Compound	Symmetry	Case	Functional	Remark	Mean atomic volume [A^3/atom]	experimental value
intermetallic NiAl₂	Fm3̄m, #225	-	DFT-LDA	-	14.5	-
sodium lithium copper carbide (Na₂LiCu₃C₆)	R32, #155	-	DFT (PBEsol)	-	18.5	-
intermetallic SrZnSn	P6̄m2, #187	-	DFT-LDA	-	26.5	-
Ir7In	Fm-3m	-	DFT-LDA	-	14.3	-
intermetallic ScTiMn₄	F4̄3m, #216	magnetic configuration: parallel	DFT (PBEsol)	-	12.8	-
YSn2	Cmcm	+2.4% biaxial strain in the (001) plane	r2SCAN meta-GGA	-	27.2	-
Sn₄S₂OSe₃Te₂	Pm, #6	biaxial ε∥ = +2.4%, (001) plane	r2SCAN+rVV10	-	26.1	-
RbLiAg2Te2	P-3m1	-	PET-MAD-S 1.6 (machine-learned potential)	-	28.1	-
C₄H₆N₄O₃Se₂	P1̄, #2	P = 1 GPa	r2SCAN+rVV10	-	10.4	-
S	Cmme	-	HSE06+D3	-	26.0	S (Fddd): volume = 26.15 Å³/atom (293 K, diffraction)
intermetallic Nb₂Pt₃	Immm, #71	-	r2SCAN meta-GGA	-	16.1	-
sodium copper selenide (NaCuSe)	Cmme, #67	-	r2SCAN meta-GGA	doubtful: it relaxed to a cell whose proportions differ from the given one's by over 8%	24.6	NaCuSe (P4/nmm): volume = 19.11 Å³/atom (diffraction)
Nb3Ta7	C2/m	-	BEEF-vdW	-	18.3	-
lanthanum tantalum oxide (LaTa₃O₉)	Pnma, #62	-	MACE-MPA-0+D3(BJ) (machine-learned potential)	-	12.3	volume = 12.11 Å³/atom (diffraction)
LiLa2TaO6	P21/c	at 6 GPa	MACE-MPA-0 (machine-learned potential)	-	12.6	-
Mg2Zn2S3Te	R3m	-	HSE06 hybrid DFT	-	23.4	-
tristrontium tungstate	C2/m, #12	biaxial ε∥ = +2%, (010) plane	HSE06 hybrid DFT	-	15.3	-
C₂₂H₁₈O₂	P1̄, #2	P = 3 GPa	r2SCAN+D3(BJ)	-	7.8	C22H18O2 (P-1) at ambient pressure: volume = 9.35 Å³/atom (100 K, diffraction)
cesium mercury sulfide (Cs₂Hg₂S₃)	C2/m, #12	-	DFT (PBEsol)	-	31.1	-
ordered Ga₀.₅Al₀.₅N	C2/m, #12	-	DFT-LDA	-	8.7	-
intermetallic Ca₂CoAu₃	C2/m, #12	-	DFT (PBEsol)	-	19.0	-
intermetallic IrGa₂Al₆	P6̄2m, #189	-	PET-OMat-S (machine-learned potential)	-	16.8	-
BeCaNH	P3m1, #156	-	DFT (PBEsol)	-	10.0	-
Pb₇Se₃Te₄	R3̄m, #166	under uniaxial strain of +1.6% in the [0001] direction	PET-OMAD-S (machine-learned potential)	-	31.3	-
ordered InTe₀.₅Se₀.₅	P6̄m2, #187	P6̄m2 chemical order, 0% hetero-pairs	PET-MAD-S 1.6+D3(BJ) (machine-learned potential)	-	32.2	-
intermetallic Au₂InBi	P4/mmm, #123	under uniaxial strain of -2.25% in the [100] direction	DFT (PBEsol)	-	23.8	-
intermetallic PaRu₂In	Fm3̄m, #225	biaxial ε∥ = -0.8%, (001) plane	PET-MAD-S 1.6 (machine-learned potential)	-	18.0	-
intermetallic PdNi₅	P6̄2m, #189	-	DFT (PBEsol)	-	11.2	-
GaSe2	P1	-	PET-OMat-S (machine-learned potential)	-	27.4	-
CdPb₄Se₂Te₃	I4mm, #107	-	GFN1-xTB (tight binding)	-	28.4	-
intermetallic Sc₄RuPd₂Zn	R3̄m, #166	-	r2SCAN meta-GGA	-	17.6	-
α-elemental nitrogen	Pa3̄, #205	P = 4 GPa	HSE06+D3	-	15.2	-